{"formula": "Ba2CuTeO6", "sg": "I4/mmm, No. 139", "xc": "r²SCAN", "crystal density [g/cm³]": 6.85, "formation energy ΔE_cp relative to the most competing phases [meV/atom]": 7, "cohesive energy of the solid [eV per atom]": 4.73}
{"formula": "KCu3S3", "sg": "P4/nmm, No. 129", "xc": "r²SCAN", "volume [Å3/atom]": 18.8}
{"formula": "Mn5O8", "sg": "R-3, No. 148", "xc": "r2SCAN+U", "formation energy from the elements [eV per atom]": -1.95}
{"formula": "Ga6P7H3", "sg": "P1, No. 1", "xc": "r²SCAN", "volume [Å3/atom]": 18.2}
{"formula": "Na3MnSe4", "sg": "I-43m, No. 217", "xc": "r²SCAN", "formation energy from the elements [eV per atom]": -0.87}
{"formula": "Li7AsTe2", "sg": "P63/mmc", "xc": "r2SCAN+rVV10", "net magnetic moment μ [μB per atom]": 0.00}
{"formula": "LiF", "sg": "Fm-3m", "xc": "DD-r2SCANH", "calculated E_g [eV]": 15.87, "expt.": "band gap 13.7 eV (rock salt, mostly low-temperature values)"}
{"formula": "CoB2O4 (cobalt metaborate)", "sg": "I-42d, No. 122", "xc": "r2SCAN+U", "crystal density [g/cm³]": 4.43, "formation energy ΔE_cp relative to the most competing phases [meV/atom]": 262}
{"formula": "ZrNi3", "sg": "Pmmn, No. 59", "xc": "GGA-PBE", "net magnetic moment μ [μB per atom]": 0.00}
{"formula": "hexagonal perovskite rubidium nickel chloride", "xc": "r²SCAN", "maximum magnetic moment on an individual atom [Bohr magnetons]": 1.59, "magnetization [T]": 0.00, "lowest energy among non-FM spin configurations, referenced to FM [meV per magnetic atom]": -7, "expt.": "ordered moment 1.2 μB (for Ni, neutron diffraction)"}
{"formula": "Li7Ga2", "sg": "P-3m1, No. 164", "xc": "GGA-PBE", "crystal density [g/cm³]": 2.13, "formation energy ΔE_cp relative to the most competing phases [meV/atom]": 9, "cohesive energy of the solid [eV per atom]": 2.03, "density of states at the Fermi level [per eV per atom]": 0.45}
{"formula": "IrPS", "sg": "P213, No. 198", "xc": "HSE", "calculated smallest direct gap [eV]": 3.19}
{"formula": "ThFe2Co3", "sg": "Cmmm, No. 65", "xc": "r²SCAN", "formation energy from the elements [eV per atom]": -0.05}
{"formula": "C15 ScIr2", "sg": "Fd-3m, No. 227", "xc": "r²SCAN", "calculated E_g [eV]": 0.00, "expt.": "band gap 0 eV (a metal, no gap)"}
{"formula": "CoOF (cobalt oxyfluoride)", "sg": "Pmn21, No. 31", "xc": "r2SCANh", "maximum magnetic moment on an individual atom [Bohr magnetons]": 2.82, "magnetization [T]": 0.00}
{"formula": "SrTlBi2", "sg": "P4/mmm, No. 123", "xc": "r²SCAN", "volume [Å3/atom]": 32.2}